Simulation summary

Formula; Space group; System; Theory; Volume [Å³ per atom]; experimental value
monoclinic TaNb2CN2; C2/m; external pressure of 12 GPa; MACE-MPA-0 (machine-learned potential); 10.7; -
trigonal Mg2Br3I; P3m1; uniaxially strained by +3% along [11-20]; PBE+D3(BJ); 28.5; -
rhombohedral Hg6ZnSeTe6; R3m; uniaxially strained by +1% along [0001]; PET-OMAD-S (machine-learned potential); 33.0; -
tetragonal intermetallic Fe2Ni3Ag3; P4mm; -; PBE; 13.9; -
Cu2SeTe; P-6m2; -; r²SCAN; 18.7; -
hexagonal silicon(IV) oxide (SiO2); P6_222; uniaxially strained by -4.5% along [1-100]; non-SCC DFTB (tight binding); 12.8; unstrained SiO2 (P6222): volume 13.23 Å³/atom (diffraction)
tetragonal In5P4As; I-4; external pressure of 4 GPa; GFN1-xTB (tight binding); 25.5; -
trigonal GeSi4C5; P3m1; -0.5% (0001) biaxial strain; PBEsol; 10.6; -
trigonal ScCu2InO4 (scandium copper indium oxide); P-3m1; -; MACE-MPA-0 (machine-learned potential); 13.7; -
monoclinic intermetallic HfTiMo2; P2/m; external pressure of 6 GPa; BLYP; 17.2; -
cubic CdV2Se4 (cadmium vanadium selenide); Fd-3m; -; MACE-MPA-0 (machine-learned potential); 23.6; -
AlB2-type niobium diboride; -; -; AM05; 9.1; -